Calculated properties

compound; symmetry; observed; method; result
Fe2Pt6Au; C2/m, monoclinic; -; r2SCAN; "Bader partial charge averaged over Fe sites 1.00 e; Bader partial charge averaged over Pt sites -0.30 e; Bader partial charge averaged over Au sites -0.20 e"
Y4Mg3Au; P4/mmm, tetragonal; -; r2SCAN; "volume-normalised absorption cross-section of a small spherical particle in water over 400–700 nm 22 μm²/μm³; volume-normalised absorption cross-section of a small spherical particle in water over 700–1350 nm 7.2 μm²/μm³"
PrCo4B; P6/mmm, hexagonal; volume 13.02 Å³/atom (diffraction); r2SCAN; volume 12.9 Å3/atom
Zr5Sb; Cmmm, orthorhombic; -; r2SCAN; "CIELAB lightness 77; redness (a*) -1; CIE b* -2; chroma C* 2"
CeMoO4Cl; P21/c; -; r²SCAN+U; local magnetic moment on Ce 0.95 μ_B
Mg2CuGa6; C2/m; -; r2SCAN; "mean atoms-in-molecules (AIM) basin volume for Mg 7.1 Å3; mean atoms-in-molecules (AIM) basin volume for Cu 17.2 Å3; mean atoms-in-molecules (AIM) basin volume for Ga 20.8 Å3"
Cs3LiTi7O16; P1, triclinic; -; r²SCAN shifted to the HSE06 gap; "direct absorption onset at α = 1 μm⁻¹ 4.60 eV; calculated absorption edge offset above E_g 0.04 eV; direct absorption onset at α = 10 μm⁻¹ 4.95 eV; linear absorption coefficient (direct transitions, 589 nm) 0.00 per μm; ideal solar conversion efficiency of a 0.5 micron thick PV cell without phonon-assisted absorption 0.0 %"
MgCu4P2; P42/mnm, tetragonal; -; r2SCAN; incompressibility 117 GPa
YPtCuAl2; I4mm, tetragonal; -; r2SCAN; "Bader partial charge averaged over Y sites 1.80 e; Bader partial charge averaged over Pt sites -3.02 e; Bader partial charge averaged over Cu sites -1.95 e; Bader partial charge averaged over Al sites 1.59 e"
HfFe5; F-43m, cubic; -; r2SCAN; E_form -0.13 eV atom⁻¹
Pb2VOF6; C2/c, monoclinic; -; r²SCAN+U; CBM effective mass 8.20 mₑ
LiMgPS4; I-4, tetragonal; -; r2SCAN; E(VB) − E(VB−1) 0.22 eV